Simulation summary

orthorhombic NiB4N4 [Pmm2]
functional: DFT-r2SCAN
mean atomic volume: 6.5 Å^3/atom

Al3B2 [Cmmm]
functional: DFT-r2SCAN
mean atomic volume: 11.2 Å^3/atom

monoclinic Cu9Mg8Fe3Sb4O27 [Cm]
functional: r2SCAN+U
enthalpy of formation: -1.85 eV atom⁻¹

CuZnGaS3 [I212121]
functional: DFT-r2SCAN
D_calc: 4.32 g/cm^3
signed distance to the hull of all other phases (positive above): 3 meV per atom
cohesion energy: 3.64 eV atom⁻¹

rhombohedral Ba3Sm4O9 [R3]
functional: DD-r2SCANH
remark: 4f levels left out
offset of the lowest direct gap above the band gap computed with DD-r²SCANH: 0.03 eV

hexagonal Fe3Sn, double counting: fixed, bands: pbesol, kelvin: 600
functional: PBEsol+DMFT at 600 K with a fixed double counting
smaller of the magnetic-ion shares of the valence and conduction band edge states in DMFT, taken as 0 when no gap exists or a wide band sets it: 0.00 %
DMFT average long-lived local moment per Fe atom: 1.87 μ_B

trigonal Ni2MoS5 [P3m1]
functional: r2SCAN+rVV10
remark: the magnetic order is undecided
magnetic moment per atom: 0.04 μB/atom

trigonal CoBi3 [P-3]
functional: r2SCAN+rVV10
calculated electronic band gap: 0.00 eV
experiment: CoBi3 (Pnma): band gap 0 eV (a metal, no gap)